DFT results

At the r²SCAN level, InAl3PSb3 (Pm, #6) shows a volume per atom of 28.4 Å^3/atom.
At the HSE06 level, Ag substituting for Mg in MgTa2O6 (P42/mnm) (1 in 4) (remark: doubtful: a hybrid seldom loses a moment, so this one has probably kept a false state from its start) shows a calculated largest energy gap near the Fermi level of 2.760 eV, a calculated HOMO-LUMO gap of 0.000 eV, a total spin magnetic moment of the cell of 0.000 Bohr magnetons and a largest single-site spin moment (m_max) of 0.000 Bohr magnetons. In experiments on MgTa2O6 (P42/mnm), the optical gap is 4.28 eV (at an unstated temperature, from the absorption edge in transmission, on a single crystal).
At the vdW-DF3-opt1 level, BaZnOS(100) (Pca2_1, #29) (6.2 Å film) shows a calculated direct gap Eg,dir of 2.104 eV.
At the HSE06 level, ZrPd2Sb (P6_3/mmc, #194) shows a mean density of states in a window of roughly ±0.2 eV centred on EF of 0.463 states/eV per atom.
At the WC level, Y2IrNi(110) (Fm-3m, #225) (11.9 Å film) shows a workfunction of 3.40 eV.
According to PBEsol, Al8AsP3Sb4 (R-3m, #166) has a volume per atom of 19.6 Å^3/atom.
At the DD-RSH-CAM level, a bromine substitutional on oxygen (site 1 of 2) in orthorhombic perovskite ScAlO3 (1 in 24) shows a total spin magnetic moment of the cell of 1 Bohr magnetons.
According to PBEsol, Ba2Ca2P2O (I4/mmm, #139) has a shear modulus (VRH average) of 34.57 GPa, an E_Hill of 85.29 GPa, a C11 of 116.3 GPa, a C12 of 32.25 GPa, a C13 of 23.50 GPa and a C33 of 93.31 GPa.
At the r²SCAN level, a neutral aluminum vacancy defect (4-fold site) in La2Pd4GaAl3 (C222, #21) (30-atom cell, from the pure elements) shows a formation enthalpy of 1.71 eV.
According to AM05, an iridium substitutional on silicon in Mn5Si3-type Y5Si3 (1 in 12) has a mean density of states in a window of roughly ±0.4 eV centred on EF of 0.724 states/eV per atom.
According to r²SCAN-L, BaCaSb (P4/nmm, #129) has a calculated band gap of 0.00 eV.
According to WC, a vanadium substitutional on lanthanum in A-type La2O3 (1 in 18) has a total spin magnetic moment of the cell of 2 Bohr magnetons and a largest single-site spin moment (m_max) of 1.739 Bohr magnetons.
According to PBEsol, Hf6PtSe2(10-10) (P-62m, #189) (19.2 Å film) has a workfunction of 3.81 eV.
According to r²SCAN+rVV10, Ti substituting for Mn in MoMnFeAl (P4mm) (1 in 8) has a mean density of states in a window of roughly ±0.4 eV centred on EF of 0.556 states/eV per atom.
At the HISS level, a neutral Mg-on-Ge antisite in MgAg2GeTe4 (I-42m) (32-atom cell) shows a calculated HOMO-LUMO gap of 0.000 eV, a total spin magnetic moment of the cell of 2 Bohr magnetons and a largest single-site spin moment (m_max) of 0.156 Bohr magnetons.
According to HSE06, a nickel substitutional on aluminum (site 2 of 2) in LaIrAl2 (R3m, #160) (1 in 16) has a mean density of states in a window of roughly ±0.4 eV centred on EF of 0.501 states/eV per atom.